First-principles data

HSE gives rhombohedral ordered Mg0.2Cd0.8Se0.4Te0.6 (R3m, No. 160) a calculated E_gap of 1.20 eV.

HSE gives Heusler AlCu2Ti (+1.6% biaxial strain in the (001) plane, other dimensions held) a calculated E_gap of 0.00 eV.

HSE gives tetragonal MgBa2F6 (I4/mmm, No. 139) (+0.75% biaxial strain in the (001) plane) a calculated E_gap of 9.11 eV.

MS1 predicts that thortveitite-type scandium pyrogermanate (-1.5% biaxial strain in the (100) plane) has a calculated E_gap of 5.03 eV.

HSE gives rhombohedral BiGaCdSe (R3m, No. 160) a calculated E_gap of 0.00 eV.

GGA-PBEsol gives cubic MnSrCs2Br6 (Fm-3m, No. 225) a calculated E_gap of 2.08 eV.

HSE06+D3(BJ) gives Ti2SiPTe2 (P-4m2) (on the lattice of Hf2SiPTe2) a calculated E_gap of 0.00 eV.

HISS predicts that tetragonal CuFr5O2Te (P4/mmm, No. 123) (-3% biaxial strain in the (110) plane, other dimensions held) has a calculated E_gap of 2.01 eV.

HSE06+D3(BJ) gives ZrSnSe2Te2 (Pm) a calculated E_gap of 0.00 eV.

evGW@r²SCAN gives cubic MgS2 (Pa-3, No. 205) (+1% biaxial strain in the (001) plane) (remark: doubtful: the step to a band edge, which was taken from another method's bands, may not hold here) a calculated E_gap of 4.59 eV.

HSE gives cubic RhW2 (Fd-3m, No. 227) a calculated E_gap of 0.00 eV.

B3PW91 gives tetragonal Lu2AsPO8 (I-4m2, No. 119) a calculated E_gap of 6.52 eV.

When BiBaO2Cl (Cmcm) is measured, the band gap is 3.71 eV (powder, UV-vis diffuse reflectance). evGW0@r²SCAN predicts that tetragonal BiBaO2Cl (I4mm, No. 107) has a calculated E_gap of 2.88 eV.

r²SCAN+D3(BJ)-ATM predicts that orthorhombic CuRb3I2 (Immm, No. 71) (+1.5% biaxial strain in the (001) plane) has a calculated E_gap of 2.66 eV.

HSE03+SOC gives tetragonal HgAgCsSe2 (I-4m2, No. 119) a calculated E_gap of 0.79 eV.

WC+SOC gives rhombohedral RbIBr2 (rubidium dibromoiodide) (R-3m, No. 166) (on the lattice of CsIBr2) a calculated E_gap of 1.57 eV.

DD-RSH-CAM gives rhombohedral ordered BiSbS1.5Se1.5 (R3m, No. 160) a calculated E_gap of 0.78 eV.

MS-PBEl gives delafossite cuprous aluminate (R-3m, No. 166) a calculated E_gap of 1.93 eV.

HSE06+D3 predicts that SiTe2 (Ibam) has a calculated E_gap of 1.14 eV.

SCAN0 predicts that tetragonal AlGa2NP2 (I-4m2, No. 119) (-3.6% biaxial strain in the (001) plane) has a calculated E_gap of 2.05 eV.

GW (G₀W₀@HSE06) predicts that Hf3SSe5 (P31m) has a calculated E_gap of 1.59 eV.

HSE predicts that BaCdOSe (P63mc) (+0.75% biaxial strain in the (0001) plane) has a calculated E_gap of 2.60 eV.

Experimentally, Zn2GeO4 (R-3) has a band gap of 4.68 eV. r²SCANh predicts that Zn2GeO4 (Imma) has a calculated E_gap of 2.68 eV.

BLYP gives hexagonal Al3PdIr2Ti3 (P-62m, No. 189) a calculated E_gap of 0.00 eV.